crystal & space group & system & measured & method & result \\
\hline
orthorhombic In2AlPSb2 & Imm2 & - & - & GGA-PBEsol & theoretical density 5.008 g/cm3; average nearest-neighbor distance ⟨dNN⟩ 2.625 Å; unit-cell parameter a 4.339 Å; b 4.388 Å; unit-cell edge length c 18.50 Å; average distance from the P site to its 4 nearest neighbors 2.538 Å \\
rhombohedral Sc4AlN5 & R-3m & - & - & LDA & theoretical density 4.434 g/cm3; average nearest-neighbor distance ⟨dNN⟩ 2.171 Å; unit-cell parameter a 3.088 Å; unit-cell edge length c 37.66 Å; average distance from the Al site to its 6 nearest neighbors 2.102 Å \\
orthorhombic PbZnF4 & Cmc21 & - & - & r²SCAN & theoretical density 6.945 g/cm3; average nearest-neighbor distance ⟨dNN⟩ 2.079 Å; unit-cell parameter a 4.088 Å; b 14.65 Å; unit-cell edge length c 5.565 Å; average distance from the Pb site to its 9 nearest neighbors 2.636 Å \\
rhombohedral Pb9Si & R3m & - & - & GGA-PBEsol & theoretical density 8.095 g/cm3; average nearest-neighbor distance ⟨dNN⟩ 2.895 Å; unit-cell parameter a 4.781 Å; unit-cell edge length c 58.85 Å; average distance from the Pb site to its 4 nearest neighbors 2.953 Å \\
2H-copper indium oxide & P63/mmc & - & - & GGA-PBE & theoretical density 6.137 g/cm3; average nearest-neighbor distance ⟨dNN⟩ 1.938 Å; unit-cell parameter a 3.360 Å; unit-cell edge length c 11.65 Å; minimum distance from Cu to any other atom 1.846 Å \\
rhombohedral CdZnSn2O6 & R3 & - & - & r²SCAN & theoretical density 6.940 g/cm3; average nearest-neighbor distance ⟨dNN⟩ 2.065 Å; unit-cell parameter a 5.412 Å; unit-cell edge length c 14.47 Å; average distance from the Sn site to its 6 nearest neighbors 2.086 Å \\
B2 MgAg & Pm-3m & - & density 6.033 g/cm³ (beta', single crystal, 300 K), a = 3.287 Å (CsCl type (B2)) & GGA-PBEsol & theoretical density 6.207 g/cm3; average nearest-neighbor distance ⟨dNN⟩ 2.843 Å; unit-cell parameter a 3.282 Å; average distance from the Ag site to its 8 nearest neighbors 2.843 Å \\
tetragonal Rb3NbO8 & I-42m & - & a = 7.061, c = 8.063 Å (single crystal, single-crystal X-ray diffraction) & GGA-PBE & theoretical density 3.719 g/cm3; average nearest-neighbor distance ⟨dNN⟩ 1.895 Å; unit-cell parameter a 7.182 Å; unit-cell edge length c 8.264 Å; mean first-shell distance at the Rb site 2.925 Å \\
monoclinic NbMoWTiO8 & Pm & - & - & GGA-PBEsol & theoretical density 6.889 g/cm3; average nearest-neighbor distance ⟨dNN⟩ 1.956 Å; unit-cell parameter a 4.838 Å; b 2.819 Å; unit-cell edge length c 9.696 Å; lattice angle β of the conventional cell 91.25 ° \\
rhombohedral In5Al3P8 & R3m & 12% unlike-species pairs, R3m ordering & - & GGA-PBEsol & theoretical density 3.992 g/cm3; average nearest-neighbor distance ⟨dNN⟩ 2.452 Å; unit-cell parameter a 4.046 Å; unit-cell edge length c 79.45 Å \\
Cu3In2GaO6 & C2/m & - & - & GGA-PBEsol & theoretical density 6.419 g/cm3; average nearest-neighbor distance ⟨dNN⟩ 1.898 Å; unit-cell parameter a 14.83 Å; b 3.179 Å; unit-cell edge length c 6.783 Å; lattice angle β of the conventional cell 108.6 ° \\
monoclinic Hf2TiSnO8 & P2 & - & - & GGA-PBEsol & theoretical density 7.797 g/cm3; average nearest-neighbor distance ⟨dNN⟩ 1.978 Å; unit-cell parameter a 4.776 Å; b 5.672 Å; unit-cell edge length c 5.123 Å; lattice angle β of the conventional cell 90.60 ° \\